[PBE0] CdMnSe2 (space group Cm): maximum atom-resolved spin moment = 4.468 μB
[r2SCAN] copper molybdate-III, -1% biaxial strain in the (001) plane: maximum atom-resolved spin moment = 0.665 μB, total energy per atom referenced to zero strain = 1.615 meV atom⁻¹, average in-plane normal stress (+ tensile, − compressive) = -2.064 GPa
[SOGGA] rhombohedral BaCrF6 (space group R-3m), spins alternating (10-10) planes: maximum atom-resolved spin moment = 1.899 μB
[PBEsol] MnN2Se2 (space group P-3m1), +1.5% biaxial strain in the (0001) plane: maximum atom-resolved spin moment = 3.046 μB
[HSE06] plutonium tribromide, nanosheet: maximum atom-resolved spin moment = 4.992 μB
[PBEsol+SOC] tetragonal HfNiO6Sr2 (space group P4/mmm), P4/mmm order with 33% unlike pairs: maximum atom-resolved spin moment = 0.322 μB, maximum absolute local orbital moment = 0.096 μB
[LDA+U] orthorhombic FeLiMgO3 (space group Imm2), +1.5% uniaxial strain along [001], other dimensions held: maximum atom-resolved spin moment = 3.989 μB
[LDA] LiNbO3-type MnO3Ti (remark: not the ground state): maximum atom-resolved spin moment = 4.225 μB [measured: ordered moment 3.9 μB (for Mn, 2 K, neutron diffraction)]
[TASK] KNaMnH6 (space group F-43m): maximum atom-resolved spin moment = 3.379 μB
[HSE06] rhombohedral CdMn3Se2Te2 (space group R3m), at 1.5 GPa (remark: not the ground state): maximum atom-resolved spin moment = 4.650 μB
[PBEsol] rhombohedral BiCrF6 (space group R-3): maximum atom-resolved spin moment = 2.643 μB
[HSE06] monoclinic C10H24N2NiO6 (space group C2): maximum atom-resolved spin moment = 1.742 μB